Compound, Space group, System, Theory, Remark, Electronic permittivity, expt.
rock-salt NaF, -, r2SCAN-D4 optimized structure, r2SCAN meta-GGA, -, 1.82, "electronic permittivity = 1.74 (rocksalt, long-wavelength electronic)"
tetragonal ZnF2, -, -, HSEsol, -, 2.33, -
scheelite-type BaMoO4, -, -, r2SCAN meta-GGA, -, 3.37, -
inverse spinel CuFe2O4, Imma, -, PBE+U, -, 9.76, -
beta-LiGaO2, -, at the r2SCAN geometry, DFT (PBEsol), on the structure from r²SCAN, 3.34, "electronic permittivity = 2.93 (along b, by spectroscopic ellipsometry)"
triclinic Ag2Mo2O7, -, geometry optimized at the r²SCAN+rVV10 level, r2SCAN meta-GGA, -, 5.70, -
hexagonal perovskite Ba3MgSb2O9, -, -, B3LYP, -, 3.53, -
aragonite (CaCO3), -, at the r2SCAN geometry, HSE06 hybrid DFT, on the structure from r²SCAN, 2.67, "CaCO3 (calcite, R-3c): electronic permittivity = 2.182 (along c, extrapolated from visible refractive index, refractive index dispersion)"
rock-salt PbSe, Fm-3m, on the r2SCAN+D4 structure, r2SCAN meta-GGA, -, 17.4, electronic permittivity = 22.9 (low temperature)
β-Ga2O3, "C2/m, no. 12", geometry optimized at the r²SCAN+rVV10 level, r2SCAN meta-GGA, -, 3.76, electronic permittivity = 3.57 (β)
langasite-type Sr3Ga3TaSi2O14, -, geometry optimized at the r²SCAN+rVV10 level, r2SCAN meta-GGA, -, 3.24, -
chalcocyanite (CuSO4), -, -, PBEsol+U, "on the crystal relaxed again in that, with a U of 7 eV on Cu", 3.76, -